Formula, Symmetry, System, experiment, Method, Remark, V/N [Å³/atom]
AlMnRuTi, F-43m, ferromagnetic alignment, -, DFT (PBEsol), -, 13.3
Pb2SSe, P4/mmm, -, -, rSCAN, -, 27.9
As2Cu3K2Rb, R-3m, -, -, DFT (PBEsol), -, 24.2
AgRuW2, Pmm2, at a pressure of 4 GPa, -, DFT (PBEsol), -, 14.9
Nb6Ni3Pt, Amm2, at a pressure of 8 GPa, -, SevenNet-l3i5 (machine-learned potential), doubtful: it relaxed to a cell whose proportions differ from the given one's by over 8%, 15.2
CoEuZn3, Pm-3m, at a pressure of 15 GPa, -, MACE-MPA-0 (machine-learned potential), -, 17.0
OTi6, P-31m, -, volume 15.43 Å³/atom (diffraction), GFN1-xTB (tight binding), -, 15.8
Cu4ZnHgSn2Se6Te2, Cm, +3% uniaxial strain along [010], -, PET-OMAD-S (machine-learned potential), -, 24.9
MgGa2GeN4, I-42m, -, -, r2SCAN meta-GGA, -, 11.6
AgCr4O8Zn, F-43m, -, -, DFT (PBEsol), -, 10.6
Ti2VSi2, P4/mbm, -, -, r2SCAN meta-GGA, -, 14.5
NbSi4TiZr2, Pm, -, -, DFT (PBEsol), -, 16.1
Cu2Se6Te, P-31m, -, -, AM05, -, 20.1
C4F6, R-3m, -, -, HSE06+D3(BJ), -, 14.9
AsB6P2Sb3, P3m1, -, -, PBEsol+D3(BJ), -, 14.9
ScNi2, Fd-3m, at 10 GPa, ScNi2 (Fd-3m) at ambient pressure: volume 13.84 Å³/atom (diffraction), PET-MAD-S 1.6 (machine-learned potential), -, 12.6
In7P4Sb3, R3m, -, -, MACE-MPA-0 (machine-learned potential), -, 30.4
C5CuN6ORu, I4mm, -, -, r2SCAN meta-GGA, -, 21.1
Al6Ga2Mn, P-62c, -, -, r2SCAN meta-GGA, -, 15.2
HfS2Se2Ti, P2/m, -, -, r2SCAN+D3(BJ), -, 22.1
LiNbO3, C2/m, -, "LiNbO3 (R3c): volume 10.62 Å³/atom (300 K, diffraction)", r2SCAN meta-GGA, -, 11.8
HgInPSe, R3m, -, -, r2SCAN meta-GGA, -, 27.4
GePt2SiTa2, Pm, -, -, HISS, -, 15.5
CrMo2N4Ru, P3m1, -, -, DFT (PBEsol), -, 9.3